DFT results

r2SCAN meta-GGA predicts that Sr2Sc2O5 in Pbam has a calculated density of 4.44 g cm⁻³, an energy relative to the most stable decomposition products of 50 meV/atom and a cohesive energy of 6.32 eV atom⁻¹. r2SCAN+rVV10 gives Cs3CdTe3 in C2/m a magnetization M of 0.00 Bohr magnetons per atom. r2SCAN meta-GGA gives AgBiO3 in R-3 a cell volume per atom of 14.7 Å³/atom. Experiment gives it a volume of 14.81 Å³/atom (diffraction). r2SCAN+rVV10 predicts that ReCd11As24 in C222 has an enthalpy of formation of -0.03 eV atom⁻¹. HSEsol gives Y7ScIn8Te16 in R-3m a cell volume per atom of 32.2 Å³/atom. r2SCAN+rVV10 predicts that VSi7As8S8 in P1 has an enthalpy of formation of -0.35 eV atom⁻¹. r2SCAN+rVV10 predicts that the (-112) Sb16Se21S3 surface in P-1 has a surface energy σ of 0.28 J/m². HSE06 hybrid DFT gives Ba2CeO4 in Pbam a calculated smallest direct band-gap energy Eg,dir of 4.27 eV and a calculated band gap including spin-orbit coupling of 4.01 eV.